Computed values

PBE gives H2HfO6W (space group R-3, #148) a computed band gap of 2.1 eV.
PBE0@PBE gives O4TeZn (space group F-43m, #216) a computed band gap of 4.3 eV.
PBEsol predicts that ordered Hf0.5Zr0.5N (space group P4mm, #99) (+2% (001) biaxial strain) has a computed band gap of 0.0 eV.
PBEsol gives ordered Ge1.5Si1.5N4 (space group Pm, #6) (+0.75% (001) biaxial strain) a computed band gap of 3.2 eV.
LDA predicts that Zn2SeTe (space group P3m1) (+2% uniaxial strain along [0001]) has a computed band gap of 0.4 eV. Experimentally, unstrained ZnSe0.5Te0.5 (alloy, F-43m) has a band gap of 2.12 eV.
LDA predicts that ordered W0.25Mo0.75S1.5Se0.5 (space group P3m1, #156) has a computed band gap of 0.5 eV.
PBE+D3(BJ) gives cubic CsPbF3 (space group Pm-3m) (-0.75% biaxial strain in the (001) plane) a computed band gap of 2.7 eV.
PBEsol gives C3Si2Ti (space group P3m1, #156) (pressurized to 15 GPa) a computed band gap of 0.0 eV.
GW (G0W0@PBE) predicts that O3Te (space group R-3c, #167) (pressurized to 5 GPa) has a computed band gap of 2.8 eV. Measurements on O3Te (VF3-type rhombohedral (phase I, beta-O3Te), R-3c) at ambient pressure find a band gap of 3.25 eV (powder).
GW (G0W0@PBE) gives cubic LaAlO3 (space group Pm-3m) (+2.25% shear strain between [110] and [001]) a computed band gap of 4.5 eV. In experiments on unstrained LaAlO3 (amorphous), the band gap is 5.6 eV.
LAK gives ordered PtSi0.25Ge0.75 (space group Pm, #6) (+2% (001) biaxial strain) a computed band gap of 0.0 eV.
HSE06@PBE predicts that K3SbO3 (space group I-43m) has a computed band gap of 4.1 eV.